DFT results

We ran vdW-DF-C09 on rhombohedral InGaO3(0001) [R-3] (film thickness 9.4 Å) and found that its theoretical smallest direct gap is 1.905 eV. Measurements on bulk InGaO3 (β-Ga2O3 type, C2/m) find a band gap of 3.3 eV (approximate).
We ran DFT-PBEsol on a film with its surfaces parallel to the (11-20) planes of ordered In0.5Al0.5N (thickness t ≈ 8 Å (ordered-cell indices), Y substitution at the outermost In sites) and found that its theoretical smallest direct gap is 1.457 eV.
We ran PBE+rVV10L on an ultrathin sheet of rhombohedral SnBiSbTe4 [R3m] (1 monolayer) and found that its theoretical smallest direct gap is 0.859 eV.
When tetragonal Bi2O2Se(1 0 1) [I4/mmm] (film thickness 11.1 Å) is calculated with DFT-PBE, the theoretical smallest direct gap is 1.517 eV.
We ran revPBE on B1 MgO(0 0 1) (film thickness 8.5 Å) and found that its theoretical smallest direct gap is 3.653 eV. Experiment gives bulk MgO (Fm-3m) a band gap of 7.67 eV (ground-state structure, not zinc-blende; at Γ).
We ran DFT-PBEsol on a film with its surfaces parallel to the (100) planes of ordered AlP0.6As0.4 (≈8-Å-thick layer, film plane {110} in the underlying cubic frame) and found that its theoretical smallest direct gap is 1.302 eV.
When an ultrathin sheet of monoclinic ordered Sn0.5Ge0.5Sb2Te4 [Cm] (1 monolayer) is calculated with PBE+D3(BJ), the theoretical smallest direct gap is 0.391 eV.
We ran PBE0@PBE on orthorhombic Sr2HfO4(0 1 0) [Pbam] (film thickness 15.5 Å) and found that its theoretical smallest direct gap is 5.016 eV.
When a film with its surfaces parallel to the (10-10) planes of InN (about 12 Å thick, with gallium in place of the outermost indium) is calculated with PBE0@PBE, the theoretical smallest direct gap is 1.468 eV.
When β-ZnP2(0 0 1) (film thickness 3.7 Å) is calculated with HSE06@PBE, the theoretical smallest direct gap is 1.490 eV. In the lab, bulk ZnP2 (beta, monoclinic, P21/c) shows a band gap of 1.6 eV (exciton optical spectroscopy).
When an ultrathin sheet of monoclinic ordered Hf0.5Zr0.5Se2 [C2/m] (1 monolayer) is calculated with DFT-HSE06, the theoretical smallest direct gap is 1.101 eV.
When the (100) surface of Ga4AlP4As [Imm2] (7.8 Å film) is calculated with DFT-PBEsol, the theoretical smallest direct gap is 1.561 eV.
We ran DFT-HSE06 on trigonal Te(0001) [P3121] (film thickness 6.0 Å) and found that its theoretical smallest direct gap is 1.159 eV. As measured, bulk Te (P3121) has a band gap of 0.33 eV (0 K).
When the (11-20) surface of Y2ScAlO6 [P-6m2] (5.3 Å film) is calculated with LAK, the theoretical smallest direct gap is 3.390 eV.
We ran rVV10 on an ultrathin sheet of orthorhombic ordered W0.5Mo0.5O3 [Pmc21] (1 monolayer) and found that its theoretical smallest direct gap is 2.196 eV.
We ran HSE06@PBE on clinopyroxene MgGeO3 and found that its theoretical smallest direct gap is 4.456 eV. In experiments on MgGeO3 (Pbca), the optical gap is 5.68 eV (polycrystal, 295 K, diffuse reflectance).